## Al2 Ga1 in P-3m1, under +4.5% shear between [1-100] and [0001]
DFT (LDA) results
density of states within about 0.2 eV of the Fermi level: 0.386 states/eV per atom

## Hf1 N4 Ti1 Zr2 in Imm2, +0.75% biaxial strain parallel to (001)
DFT-PBE results
density of states within about 0.2 eV of the Fermi level: 0.304 states/eV per atom
energy relative to the unstrained cell: 2.102 meV/atom
mean in-plane stress, positive in tension: 4.032 GPa

## Ag1 Cs1 H4 O5 S1 in Cm
DFT-PBE results
density: 3.274 g/cm³
mean distance to the nearest neighbour: 1.475 Å
lattice constant a: 12.73 Å
lattice constant b: 6.073 Å
lattice constant c: 4.897 Å
β of the conventional cell: 107.0 °

## Cu3 S5 Zn2 in I4/mmm
DFT-PBEsol results
density of states within about 0.2 eV of the Fermi level: 0.449 states/eV per atom

## ordered GeSe0.75S0.25 in Cmc21
rev-vdW-DF2 results
density: 5.076 g/cm³
mean distance to the nearest neighbour: 2.525 Å
lattice constant a: 7.673 Å
lattice constant b: 8.775 Å
lattice constant c: 10.87 Å

## Pt5 Te4 in P21/c
PET-OMAD-S (machine-learned potential) results
formation energy: -0.2 eV per atom

## Re1 Se4 W1 in P-6m2
PBE+D3(BJ) results
density of states within about 0.2 eV of the Fermi level: 0.549 states/eV per atom
spin polarisation near the Fermi level: 10.65 %
largest spin moment on one atom: 0.316 μB

## Ca2 Hg1 Sb1 in Fm-3m, +2% biaxial strain parallel to (111)
LAK results
density of states within about 0.2 eV of the Fermi level: 0.736 states/eV per atom
mean Fermi velocity: 5.706 10⁵ m/s

## TiMoS4 in P-6m2, +1.5% uniaxial strain along [1-100]
LAK results
remark: doubtful: the average over energy may be far from the value at the Fermi level itself, and can even change the other way
density of states within about 0.2 eV of the Fermi level: 0.141 states/eV per atom

## orthorhombic perovskite MgGeO3, +3% uniaxial deformation along [001]
rigid-ion Morse (force field) results
energy relative to the unstrained cell: 7.748 meV/atom
uniaxial stress, positive in tension: 8.667 GPa

## I6 Mg2 Pb1 in R3m, -2.4% uniaxial deformation along [0001]
PBE+D3(BJ) results
volume: 35 Å³ per atom

## HoLaCo10 in Imm2
DFT-PBE results
formation energy: -0.1 eV per atom

## As1 Ca1 I1 Sr1 in Pmm2, +1% (001) biaxial strain, out-of-plane dimension fixed
PET-OMat-S+D3(BJ) (machine-learned potential) results
energy relative to the unstrained cell: 1.269 meV/atom
mean in-plane stress, positive in tension: 0.458 GPa

## KAsCO in R3m
DFT (LDA) results
volume: 24 Å³ per atom

## Hf1 O8 Ti2 Zr1 in Cmm2, -0.5% uniaxial deformation along [100]
DFT-r2SCAN results
lattice constant a: 6.640 Å
lattice constant b: 6.684 Å
lattice constant c: 6.214 Å
density: 5.941 g/cm³
mean distance to the nearest neighbour: 1.975 Å
shortest distance from Zr to its first shell of neighbours: 2.078 Å

## Ca1 O6 Pb1 Sn2 in P4/mmm
DFT-r2SCAN results
bulk modulus: 171 GPa

## LiMg2Ga in Fm-3m
LAK results
volume: 18 Å³ per atom
experiment: volume = 17.72 Å³/atom (diffraction)

## Mg2 P2 Pb1 in P-4m2
MACE-MPA-0 (machine-learned potential) results
formation energy: -0.3 eV per atom

## Ge1 N2 Zn1 in P-6m2, at 6 gigapascals
DFT (LDA) results
mean Fermi velocity: 4.490 10⁵ m/s

## HfMoN2 in P-3m1
DFT-r2SCAN results
remark: doubtful: it includes the strain energy of another functional's geometry
formation energy: -0.9 eV per atom

## As2 In4 P1 Sb1 in P3m1
DFT-PBEsol results
formation energy: -0.1 eV per atom

## GeSb4Te4 in P-3m1
DFT-PBEsol results
remark: doubtful: it includes the strain energy of another functional's geometry
formation energy: -0.1 eV per atom

## HgZnS2 in P2, -1.2% uniaxial strain along [001]
DFT-PBE results
remark: doubtful
hole mass (harmonic mean over directions): 0.775 m_e

## C1 K6 O1 in P-6m2
MACE-MPA-0 (machine-learned potential) results
volume: 31 Å³ per atom